Calculated properties

With r²SCAN, we obtain for monoclinic zirconium molybdenum oxide (ZrMoO<sub>5</sub>) in C2/c a lattice constant a of 8.260 angstrom, a lattice constant b of 8.181 angstrom and a c lattice constant of 7.812 angstrom.

Calculations on a Sr substitutional on Ba (site 1 of 2) in rhombohedral barium lanthanum yttrium telluride (Ba<sub>4</sub>La<sub>3</sub>YTe<sub>8</sub>) in R-3m (1/8 substitution) with PET-OMat-S (machine-learned potential) yield a substitutional energy of 0.3 eV.

Calculations on tetragonal intermetallic Rh<sub>8</sub>Pd in I4/mmm with HISS yield a density of states within about 0.4 eV of the Fermi energy of 0.890 states/eV per atom.

Calculations on a neutral O-site vacancy (next to 3 Co and 1 Ti) in inverse spinel Co<sub>2</sub>O<sub>4</sub>Ti in Imma (vs. pure elements, 28 atoms/cell) with r²SCAN (remark: not the ground state) yield an E<sub>f</sub> of 4.6 eV.

Calculations on a slab cut parallel to the (001) plane of nickel gallium antimonide (Ni<sub>8</sub>Ga<sub>2</sub>Sb) (about 11 Å thick, orientation given in the ordered crystal's axes, with ruthenium in place of the outermost nickel) with r²SCAN yield a density of states within about 0.2 eV of the Fermi energy of 0.725 states/eV per atom, a spin polarization ratio near the Fermi energy of -20.62 % and a largest atomic spin magnetic moment of 1.499 μ_B.

Calculations on Zn substituting for Cu in Cu2CoGeS4 in I-42m (1 in 8) with r²SCAN (remark: not the ground state) yield a lattice constant a of 5.276 angstrom, a c lattice constant of 10.49 angstrom, an avg. dopant–NN distance (4 neighbors) of 2.325 angstrom and a relative variation of the volume per atom of 0.624 %.

With HSE, we obtain for a (1 1 0) slab of tetragonal intermetallic Pt<sub>2</sub>AuZn<sub>3</sub> in P4/mmm (6.0-Å-thick slab) a density of states within about 0.2 eV of the Fermi energy of 0.271 states/eV per atom.

Calculations on a Pt substitutional on Ag in monoclinic intermetallic AgGa<sub>2</sub>Al<sub>5</sub> in C2/m (1/4 substitution) with optB88-vdW yield a density of states within about 0.4 eV of the Fermi energy of 0.351 states/eV per atom.

With GGA-PBEsol, we obtain for monoclinic Mo<sub>4</sub>N<sub>8</sub>TiV<sub>2</sub>Zr in C2/m a polycrystalline P-wave velocity of 8.881 km/s, a S-wave velocity of the polycrystalline material of 5.189 km/s and an elastic-constant Debye temperature T<sub>D</sub> of 804.3 K.

Calculations on a (1 1 0) slab of cubic strontium lanthanum cobalt hydride (SrLaCoH<sub>6</sub>) in F-43m (10.3-Å-thick slab) with rMS-RPBEl yield a density of states within about 0.2 eV of the Fermi energy of 0.196 states/eV per atom, a spin polarization ratio near the Fermi energy of 81.57 % and a largest atomic spin magnetic moment of 1.273 μ_B.

Calculations on an Ag substitutional on Au (5-fold site) in tetragonal lanthanum palladium gold germanide (La<sub>2</sub>PdAu<sub>3</sub>Ge<sub>4</sub>) in P4mm (1/12 substitution) with HSE (remark: doubtful: it includes the strain energy of another functional's geometry) yield a substitutional energy of 0.7 eV.

Calculations on a Pd substitutional on Cu in hexagonal intermetallic LaCu<sub>2</sub>Al<sub>3</sub> in P6/mmm (1/18 substitution) with r²SCAN yield a lattice constant a of 5.458 angstrom, a c lattice constant of 4.109 angstrom, an avg. dopant–NN distance (6 neighbors) of 2.607 angstrom and a relative variation of the volume per atom of 0.320 %.

With HSE, we obtain for a (11-20) slab of trigonal indium zinc vanadium fluoride (InZnVF<sub>6</sub>) in P312 (10.7-Å-thick slab) a largest atomic spin magnetic moment of 1.642 μ_B.

With HSE12, we obtain for the neutral Se self-interstitial in tetragonal zinc aluminum selenide (ZnAl<sub>2</sub>Se<sub>4</sub>) in P-42m (56-atom simulation cell) a computed largest E<sub>g</sub> near the Fermi energy of 2.883 eV and a computed gap between the highest occupied and lowest unoccupied levels of 2.883 eV. As measured, undoped ZnAl2Se4 (I-4) has a band gap of 3.52 eV (13 K, optical energy gap).

With GGA-PBEsol, we obtain for a neutral S-site vacancy in tetragonal AgAs<sub>2</sub>In<sub>3</sub>S<sub>2</sub> in P-4m2 (vs. pure elements, 32 atoms/cell) an E<sub>f</sub> of 2.1 eV.

With r²SCAN, we obtain for a Mn substitutional on vanadium in trigonal vanadium tantalum niobium carbide (VTa<sub>4</sub>NbC<sub>6</sub>) in P3m1 (1/4 substitution) a lattice constant a of 3.139 angstrom, a c lattice constant of 15.22 angstrom, an avg. dopant–NN distance (6 neighbors) of 2.143 angstrom and a relative variation of the volume per atom of 0.214 %.

Calculations on a (0 1 0) slab of monoclinic intermetallic Ca<sub>3</sub>Pd<sub>4</sub>Sn<sub>2</sub> in C2/m (6.8-Å-thick slab) with r2SCAN+SOC (remark: doubtful: it includes the strain energy of another functional's geometry) yield a surface energy of 1.0 J m⁻².

With r2SCAN+rVV10, we obtain for MgCd2ZnO4 in C2/m a conduction-band effective mass of 0.20 mₑ.

With GGA-PBEsol, we obtain for a neutral Ga-site vacancy (5-fold site) in tetragonal barium gold gallium germanide (Ba<sub>2</sub>AuGa<sub>3</sub>Ge<sub>4</sub>) in P-4m2 (40-atom simulation cell) a density of states within about 0.4 eV of the Fermi energy of 0.352 states/eV per atom.

Calculations on a W substitutional on Mo (next to 12 Al) in monoclinic intermetallic TiMo<sub>2</sub>Al<sub>8</sub> in Cm (1/10 substitution) with vdW-DF3-opt2 (remark: doubtful: it includes the strain energy of another functional's geometry) yield a substitutional energy of 0.6 eV.

Calculations on a neutral Ag antisite on the In site (8-fold site) in cubic intermetallic AgIn<sub>3</sub> in Pm-3m (in the indium-rich limit, using a cell of 24 atoms) with LDA (remark: doubtful: it includes the strain energy of another functional's geometry) yield an E<sub>f</sub> of 0.0 eV.

With HSE, we obtain for a (1 0 0) slab of monoclinic intermetallic Ta<sub>4</sub>In in C2/m (20.3-Å-thick slab) a density of states within about 0.2 eV of the Fermi energy of 0.717 states/eV per atom.

With HSEsol, we obtain for a free-standing 2D crystal of monoclinic AsS<sub>6</sub>Sb<sub>3</sub> in P2<sub>1</sub>/m (1-layer-thick film) a computed minimum vertical band gap of 1.537 eV.

With r²SCAN, we obtain for rhombohedral S<sub>6</sub>SeSn<sub>4</sub>Te in R3m an enthalpy of formation of -0.4 eV/atom.